DFT results

According to DFT (r2SCAN), FeAsSe in P212121 has a magnetic moment of 0.00 μB/atom.
According to DFT-PBE, Rb4EuSi2Te6 in C2 has a maximum local magnetic moment of 6.88 μB, a μ0M of 0.15 T and a lowest energy among non-FM spin configurations, referenced to FM of 0.0 meV per magnetic atom.
According to DFT (r2SCAN), Na6Si2O6(O2) in P1 has a density of 2.74 g/cm^3, an energy relative to competing phases of 71 meV per atom and an E_coh per atom of 4.58 eV/atom.
At the DFT-PBE level, Cs2AlF5 in P4/mmm shows a density of 3.68 g/cm^3, an energy relative to competing phases of -5 meV per atom and an E_coh per atom of 4.55 eV/atom.
At the r2SCAN+rVV10 level, Tl2AuSbSe4 in I-42m shows a density of 7.91 g/cm^3, an energy relative to competing phases of 120 meV per atom and an E_coh per atom of 2.96 eV/atom.
At the DFT (r2SCAN) level, bcc iron in Im-3m shows a density of 7.88 g/cm^3, an energy relative to competing phases of 0 meV per atom, an E_coh per atom of 4.66 eV/atom and a DOS at EF of 0.73 per eV per atom. Experimentally, it has a density of 7870 kg/m³, or 7.87 g/cm³ (at STP) and a cohesive energy of 4.31 eV per atom (sublimation energy).
According to r2SCAN+rVV10, KPbBiCl6 in F-43m has a magnetic moment of 0.00 μB/atom.
At the rev-vdW-DF2 level, PdICl in P21/c shows a computed bandgap of 0.68 eV.
According to DFT (r2SCAN), rubidium strontium fluoride (RbSrF3) in R3c has a formation energy per atom of -3.65 eV/atom.
At the DFT (r2SCAN) level, TaV6Sn2Ge4 in P6/mmm shows a magnetic moment of 0.00 μB/atom.
According to hybrid DFT (HSE06), Na2BaZnAs2 in Pmc21 has a computed direct band gap of 0.41 eV.
According to DFT (r2SCAN), Mn4Ni4SnAs3 in I-42m has a maximum local magnetic moment of 3.77 μB, a μ0M of 0.98 T, an absolute spin polarisation at the Fermi level of 54 % and a lowest energy among non-FM spin configurations, referenced to FM of 177 meV per magnetic atom.
According to r2SCAN+U, TlFeI3 in Pnma has a density of 6.05 g/cm^3 and an energy relative to competing phases of -10 meV per atom.
According to r2SCAN+U, BaFe4O7 in P-31c has a magnetic moment of 0.00 μB/atom.
At the r2SCAN+rVV10 level, Zn2V2O7 in P-31m shows an average volume per atom of 14.0 Å³/atom. In the lab, Zn2V2O7 (C2/m) shows a volume of 12.71 Å³/atom (diffraction).
According to r2SCAN+D3, RbSbAsF7 in P21 has an average volume per atom of 17.8 Å³/atom.